## TiGe2O6 (P42/mnm)
r²SCAN+rVV10 results
volume: 10 Å³/atom

## HgBeS2 (I-42d)
a fit to the RPA's screening (on r²SCAN's bands) results
screening parameter μ: 1.28 Å⁻¹

## TaW2Al(001) surface (P4/nmm)
the study of adsorption in HSE06 (starting from r²SCAN's structures) results
E_ads(H) from HSE06: -0.34 eV

## Hf4Nb2Pt6In4SnSb (C2)
r2SCAN meta-GGA results
G: 58 GPa
elastic modulus: 153 GPa

## MgAl6SiAs8 (Pmn21)
r2SCAN meta-GGA results
magnetic moment: 0.0 μB/atom

## WSi2O6 (Pbcn)
r²SCAN+U results
K0: 124 GPa

## MgBe2Se3 (Imm2)
r²SCAN+rVV10 results
G: 36 GPa
elastic modulus: 91 GPa

## KBa5(BO3)3Te (I4/mcm)
HSE06 hybrid DFT results
calculated direct band gap: 2.26 eV
bandgap calculated with spin–orbit coupling (SOC): 2.24 eV
ρ_calc: 4.83 g cm⁻³
energy above the convex hull of competing phases: 15 meV per atom

## Sr3Sn2O7 (Cmcm)
HSE06 hybrid DFT results
volume: 14 Å³/atom
experiment: volume 14.12 Å³/atom (diffraction)

## Mg3V2O8 (Cmce)
r2SCAN meta-GGA results
EST (hole): 0.60 eV
hole polaron level above the VBM: 1.73 eV

## CaB2O4(I)
a learned potential, on slabs that it relaxed and DFT didn't results
area-weighted surface energy of the Wulff shape (MLIP-relaxed slabs, no DFT relaxation): 0.78 J/m²
area fraction of the dominant facet family in the Wulff shape (MLIP-relaxed slabs, no DFT relaxation): 33 %
flatness of the Wulff construction from slabs optimized with a machine-learned interatomic potential and not with DFT: 1.63
elongation of the Wulff polyhedron based on surface slabs relaxed by a machine-learned force field instead of DFT: 1.15
ECS sphericity from MLFF-relaxed slabs without DFT relaxation: 0.87

## TaO (C2/m)
r2SCAN meta-GGA results
G: 126 GPa
elastic modulus: 320 GPa

## AgInHfS4 (Imma)
r²SCAN+rVV10 results
calculated direct band gap: 0.96 eV

## HfPd5Sb2 (I4/mmm)
r2SCAN meta-GGA results
formation energy: -0.4 eV atom⁻¹

## BaVO3Cl (Pnma)
r²SCAN+rVV10 results
formation energy: -2.9 eV atom⁻¹

## Mg3IrO6 (Ia-3)
r2SCAN meta-GGA results
largest atomic magnetic moment: 1.13 μB
μ0M: 0.00 T
energetic preference for ferromagnetism over the lowest-lying alternative ordering: -73 meV per magnetic atom

## Pd2PtSe (Cmcm)
r2SCAN meta-GGA results
volume: 17 Å³/atom

## ScMgPt2(331) surface (Fm-3m)
r2SCAN meta-GGA results
surface energy per unit area: 1.4 J/m²

## K7La5H2O10 (C2/m), gap: HSE06, wavelength: 589, thickness: 500
an independent-particle absorption spectrum (r²SCAN, shifted to HSE06's gap) results
calculated absorption onset relative to the band gap: 0.00 eV
589 nm refractive index: 1.84
birefringence (λ = 589 nm): 0.084

## Sc2Te3 (P-31c)
r²SCAN+rVV10 results
volume: 30 Å³/atom
experiment: Sc2Te3 (Fddd): volume 29.41 Å³/atom (298 K, diffraction)

## La3MgAl8 (P-4m2)
r2SCAN meta-GGA results
calculated bandgap: 0.0 eV

## Ti2O3F2(001) surface (Cmmm)
r²SCAN+U+rVV10 results
remark: may be polar
surface energy per unit area: 2.0 J/m²

## LaGdSiO5 (P21/c), site: Gd
r²SCAN+U, at the excited state's structure results
Ce³⁺ 5d-to-CB energy separation ΔE: 0.41 eV

## Pt3PbSn5 (Imm2)
DFT (PBEsol) results
G: 26 GPa
elastic modulus: 71 GPa